Simulation summary

With PBE+D3(BJ), we obtain for InSb3S6 [R3m] a hole effective mass m_h* harmonically averaged over directions of 0.708 m_0.

With GGA-PBE, we obtain for a 2D sheet of Sb2STe2 an ionization potential of 5.20 eV.

Calculations on CsZnAs3O6 [R3] with DFT-LDA (remark: doubtful) yield a hole effective mass m_h* harmonically averaged over directions of 1.311 m_0.

With r²SCAN0, we obtain for TiZrCa2O6 [Fm-3m] a calculated band gap of 5.10 eV.

With SevenNet-0 (machine-learned potential), we obtain for wurtzite lithium fluoride [P63mc] a mean atomic volume of 10.6 Å³ per atom. When LiF (Fm-3m) is measured, the volume is 8.17 Å³/atom (diffraction).

With MS2, we obtain for a sheet of Sb2S3 an electron affinity χ of 5.04 eV.

Calculations on wurtzite AlAs [P63mc] with GGA-PBE yield a mean atomic volume of 23.6 Å³ per atom. In experiments on AlAs (F-43m), the volume is 22.67 Å³/atom (diffraction).

Calculations on AlB3N4 [R3m] (pressurized to 1.5 GPa) with GFN1-xTB (tight binding) (remark: doubtful) yield a hole effective mass m_h* harmonically averaged over directions of 2.244 m_0.

Calculations on Mo2W2Ge3Si5 [Pm] with GGA-PBE yield an electronic density of states near the Fermi level (within about 0.4 eV) of 0.160 states/eV per atom.

Calculations on SnPb2SSe2 [Immm] with GGA-PBEsol yield a unit-cell edge length a of 4.223 Å, a lattice constant b of 6.002 Å, a lattice parameter c of 12.71 Å, a ρ of 7.457 g/cm^3, an average nearest-neighbor distance of 2.954 Å and a minimum first-shell coordination distance d_min of Se of 2.966 Å.

Calculations on MoWTe4 [P-6m2] (biaxially strained by +3% in the (0001) plane) with DFT-LDA yield a calculated direct gap E_g,dir of 0.713 eV.

With GGA-PBE, we obtain for Fe4P [P-43m] a ρ of 6.123 g/cm^3, an average nearest-neighbor distance of 2.107 Å, a unit-cell edge length a of 4.101 Å and a mean P-site bond distance (CN = 4) of 2.107 Å. Experiment gives Fe4P (amorphous) a density of 7.13 g/cm³.

Calculations on CaCd [R-3m] with optB88-vdW (remark: doubtful: it relaxed to a cell whose proportions differ from the given one's by over 8%) yield a calculated band gap of 0.00 eV.

Calculations on Pb3S2Se [I4/mmm] (biaxially strained by +2.4% in the (001) plane) with WC yield a hole effective mass m_h* harmonically averaged over directions of 0.155 m_0.

With GGA-PBE, we obtain for FeMn [Pm-3m] (at 10 GPa) (remark: without LO-TO splitting) a maximum zone-center phonon frequency (no LO-TO splitting) of 269 1/cm.

Calculations on SnSi11 [C2] (on the lattice of GeSi11) with r²SCAN+rVV10 yield a calculated band gap of 0.57 eV.